cobalt dibromide, ultrathin sheet, under an in-plane biaxial strain of +1.5% by GGA-PBE -> net magnetic moment μ 1.00 μB/atom
scheelite-type samarium(III) arsenate, -3.6% axial strain in the [100] direction by r2SCAN meta-GGA -> net magnetic moment μ 0.83 μB/atom
MnFeCo2Ni4 in Pmm2, +1% biaxial (010) strain at constant perpendicular cell length by GGA-PBE -> net magnetic moment μ 1.46 μB/atom
Mo2Ni6Ge3 in Pmmn by GGA-PBE -> net magnetic moment μ 0.00 μB/atom
TiVO4 in Cmmm by PBE+rVV10L -> net magnetic moment μ 0.17 μB/atom
Li2MgMn3O8 in R-3m by GGA-PBE -> net magnetic moment μ 0.64 μB/atom [observed: Li2MgMn3O8 (P4332): net moment 0.643 μB/atom (roughly, at 1.8 K, by magnetisation measurements, on a polycrystal)]
YMoSe3 in P3m1 by DFT-LDA -> net magnetic moment μ 0.03 μB/atom
CdCl2-type cobalt dichloride, +1.6% axial strain in the [11-20] direction by LDA (VWN) -> net magnetic moment μ 1.00 μB/atom
Li2CoMn3O8 in R-3m by RPBE -> net magnetic moment μ 0.57 μB/atom
CsVSiO4 in P63 by r2SCAN meta-GGA -> net magnetic moment μ 0.29 μB/atom
FeI2, sheet by r2SCAN meta-GGA -> net magnetic moment μ 1.33 μB/atom
MoSeO4 in P2/m, at 7.5 GPa by DFT-LDA -> net magnetic moment μ 0.00 μB/atom